Simulation summary

crystal	symmetry	system	theory	result	experiment
ScTeI	P2₁/m, monoclinic	-	r2SCAN+D4	minimum VB1–VB2 splitting over states near the VBM 0.02 eV; smallest principal effective mass of holes 0.45 m_e; m_h* along the heaviest direction 1.16 m_e; VB1–VB2 splitting at the VBM 0.09 eV; in-plane hole effective mass anisotropy (max/min) 2.6; minimum in-plane hole mass m_h* 0.45 m_e	-
rutile TiO2	P42/mnm	-	HSE06	calculated minimum direct band gap 3.44 eV; ρ 4.29 g/cm3	smallest direct gap 3.2 eV (rutile), density 4.24 g/cm³ (rutile)
sodium metaborate	P2₁, monoclinic	-	the learned potential PET-MAD, at its own relaxed structure and not DFT's	MLIP-relaxed volume 12.68 Å³/atom; MLFF-predicted E_form after MLFF relaxation -2.402 eV per atom; ΔE_MLIP vs. competing phases (all phases MLIP-relaxed) 42 meV/atom	NaBO2 (R-3c): volume 11.08 Å³/atom (diffraction), formation enthalpy -977 kJ/mol (298 K)
TiRuTe	F4̄3m, cubic	temperature: 300	Boltzmann equation in r2SCAN	r2SCAN direction-averaged lattice thermal conductivity κ_L at 300 K 19.5 W m-1 K-1	-
ordered Na₀.₅Li₀.₅BeF₃	P4₂/nnm, tetragonal	-	r2SCAN+rVV10	E_f -3.3 eV per atom	-
K₂Pb₂O₃	I2₁3, cubic	-	r2SCAN+rVV10	mean refractive index change per unit pressure 37.23 10⁻³ per GPa; highest photoelastic stress coefficient 48 per TPa; maximum M_2 (longitudinal acoustic mode) 105.1 10⁻¹⁵ s³/kg; maximum Brillouin figure of merit n⁷p²/(ρv) 1183.3 10⁻⁹ m² s/kg	-
Fe₄ZnB₄	Pmmn, orthorhombic	-	r2SCAN	E_f -0.2 eV per atom	-
ordered BiI₀.₅Cl₀.₅	C2/m, monoclinic	gap: HSE06, wavelength: 589, thickness: 500	r2SCAN+rVV10 with independent particles and HSE06's gap, where absorption reaches 1 per μm	E(α = 1 μm⁻¹) 1.26 eV	-